Simulation summary

With r2SCAN meta-GGA, we obtain for orthorhombic Tl₂Ba₂CuO₆ (Cmce, #64) a states at Fermi level with spin-orbit coupling of 0.08 per eV per atom.
Calculations on BiICl₂ (C2/m, #12) with r2SCAN+rVV10 yield a formation energy of -0.97 eV per atom.
Calculations on the zirconium tantalum telluride Zr₃TaTe₈ (R3̄m, #166) with r2SCAN+rVV10 yield a states at Fermi level with spin-orbit coupling of 0.41 per eV per atom.
With r2SCAN meta-GGA, we obtain for ordered MgZr₀.₅Ti₀.₅ (P4mm, #99) a shear modulus of 28.1 GPa, a Young's modulus of 73.3 GPa, a Poisson ratio of 0.30, a density of 3.65 g/cm³, a hydrostatic bulk modulus of 62.0 GPa and a universal anisotropy index of 12.
With r2SCAN meta-GGA, we obtain for tuite (Ca₃(PO₄)₂) a bulk modulus of 113 GPa. Experiment gives it a bulk modulus of 100.2 GPa (powder, 300 K, synchrotron XRD in diamond-anvil cell to 40 GPa).
With r2SCAN meta-GGA, we obtain for Zr6IrSn (Pm-3) an interband ε2 (0.5 eV) of 71, an interband ε2 (0.75 eV) of 55, an interband ε2 (1 eV) of 42, an interband ε2 (1.25 eV) of 39, an interband ε2 (1.5 eV) of 47 and an interband ε2 (2 eV) of 27.
Calculations on tavorite LiFe(PO₄)(OH) with r2SCAN+U yield a bulk modulus of 95 GPa.
Calculations on the barium magnesium silicide BaMg₄Si₃ (P4/mmm, #123) with r2SCAN meta-GGA yield an interband ε2 (0.5 eV) of 2.4, an interband ε2 (0.75 eV) of 1.6, an interband ε2 (1 eV) of 2.0, an interband ε2 (1.25 eV) of 5.9, an interband ε2 (1.5 eV) of 9.3 and an interband ε2 (2 eV) of 17.